Computed values

InGa2N3 (I-4m2), +2% uniaxial strain along [001], other dimensions held
functional: PET-OMat-S (machine-learned potential)
minimum optical phonon frequency ω_min at the Γ point (imaginary modes negative): 120.9 1/cm

InAl4N5 (R-3m)
functional: PBEsol
minimum optical phonon frequency ω_min at the Γ point (imaginary modes negative): 118.2 1/cm
direction-averaged optical dielectric constant: 5.994
directionally averaged long-wavelength refractive index: 2.448
linear birefringence (e-ray index minus o-ray index): 0.059
measured: Al0.8In0.2N (alloy, P63mc): electronic permittivity 4.57 (film, in the basal plane, 300 K, spectroscopic ellipsometry), size of the birefringence 0.068 (film, at 413 nm, optically positive, spectroscopic ellipsometry)

SnNbO3 (Pm-3m)
functional: MACE-MPA-0 (machine-learned potential)
minimum optical phonon frequency ω_min at the Γ point (imaginary modes negative): 60.05 1/cm

ScSbSe2Te, free-standing 2D crystal
functional: PBEsol
minimum optical phonon frequency ω_min at the Γ point (imaginary modes negative): 53.77 1/cm